Ti₄HfC₄ (I4/m) by GGA-PBEsol -> near-Fermi-level density of states (DOS, window half-width ≈ 0.2 eV) 0.276 states/eV per atom
GaAlNAs (P222₁), +1% biaxial strain parallel to (010) by OFR2 -> theoretical VBM–CBM gap 0.0 eV
Ta₂WAl₃ (R3̄m) by r²SCAN -> intrinsic resistivity at 300 K 71 μΩ-cm
Cu₂Al₂SeSTe₂ (C2) by MACE-MPA-0+D3(BJ) (machine-learned potential) -> GH 21.50 GPa, VRH Young's modulus 57.92 GPa, Poisson's ratio from the Hill-averaged bulk and shear moduli 0.347, vL (polycrystal) 4.334 km/s, transverse sound velocity vt of the polycrystalline aggregate 2.096 km/s, Debye characteristic temperature from elastic data 245.9 K
Ti₂MoGe₂ (C2/m) by HSE -> lowest optical phonon frequency at Γ (imaginary shown as negative) 69.02 1/cm
distrontium stannate (P2₁/m), at 4 gigapascals by DSH -> theoretical smallest valence-to-conduction band gap at the same k-point 6.013 eV; vs experimental value: Sr2SnO4 (Cmce) at ambient pressure: optical gap = 4.6 eV (roughly, at an unstated temperature, by optical absorption)
ZrAl₂Si (I4/mmm) by r²SCAN -> ΔEf -0.5 eV/atom
Hf₂ZrS₆ (Cm), [100] axis strained uniaxially by -1% by r2SCAN0 -> theoretical smallest valence-to-conduction band gap at the same k-point 2.889 eV, E(ε) − E(0) 0.671 meV per atom, uniaxial stress (+ tensile, − compressive) -0.942 GPa
BaCu₃O₄ (Cmmm) by PBEsol+D3(BJ) -> magnetic moment per atom 0.1 Bohr magnetons per atom
NaIF₂ (P6₃/mmc) by GGA-PBEsol -> orientationally averaged effective hole mass (harmonic average) 0.793 mₑ
RbCs₄AuP₂ (R3̄m) by HSE03 -> elastic constant C13 5.17 GPa, elastic constant C33 43.04 GPa, elastic constant C44 3.83 GPa, Poisson's ratio from the Hill-averaged bulk and shear moduli 0.336, vL (polycrystal) 2.275 km/s, transverse sound velocity vt of the polycrystalline aggregate 1.130 km/s
TaNiCuAl (F4̄3m) by GGA-PBEsol -> bulk modulus 193 GPa
FeRu3Ga12 (Amm2) by GGA-PBEsol -> lowest optical phonon frequency at Γ (imaginary shown as negative) 64.66 1/cm
MgHgTe₂ (P3m1), at 1 gigapascals by PET-MAD-S 1.6 (machine-learned potential) -> atomic volume 34 Å3/atom
Rb₂Na₂MgZn₃As₄ (Fmm2), at 3 gigapascals by GGA-PBEsol -> atomic volume 22 Å3/atom
BaSnF6 (R-3m) by optPBE-vdW -> atomic volume 16 Å3/atom
In₃Al₂As₅ (R3m), [0001] axis strained uniaxially by +1.5% by GGA-PBEsol (remark: doubtful: the gap is so narrow that the bands may be crossed or inverted) -> theoretical smallest valence-to-conduction band gap at the same k-point 0.096 eV
W3MoS4O4 (Pm), -2% uniaxial strain along [100] by r2SCAN+D3(BJ) -> lowest optical phonon frequency at Γ (imaginary shown as negative) 17.48 1/cm
La₂Rh (R3̄m), -1.6% biaxial strain parallel to (0001) by HSE -> near-Fermi-level density of states (DOS, window half-width ≈ 0.2 eV) 0.869 states/eV per atom, avg. Fermi velocity vF 3.845 10⁵ m/s, E(ε) − E(0) 3.145 meV per atom, ⟨σ∥⟩ (tension positive) -1.025 GPa
ScGa₂Al₃ (P4̄m2) by GGA-PBEsol -> theoretical VBM–CBM gap 0.0 eV
Si5C3 (R3m), -2% uniaxial strain along [0001] by r²SCAN -> unit-cell edge length a 3.187 angstrom, c 33.58 angstrom, calculated density 2.977 g/cc, mean nearest-neighbour (NN) spacing 1.878 angstrom, shortest C–X distance (X in the first shell) 1.624 angstrom, longest C bond length in the first coordination shell 1.930 angstrom
LaHTe₂ (P2₁/m) by PBEsol+D3(BJ) -> electron effective mass m* 0.90 mₑ
ScSbNi₂O₆ (R3), -1.5% biaxial strain parallel to (112̄0) by PBEsol+U (remark: not the ground state) -> magnetic moment per atom 0.4 Bohr magnetons per atom
Ba₂AuP (Fm3̄m) by GGA-PBEsol (remark: doubtful) -> ⟨ε∞⟩ 20.09, direction-averaged lattice contribution to the thermal conductivity at 300 K 1.025 W/(m K), average lattice thermal conductivity of the isotopically pure crystal at 300 K 1.026 W/(m K), orientationally averaged refractive index in the long-wavelength limit 4.483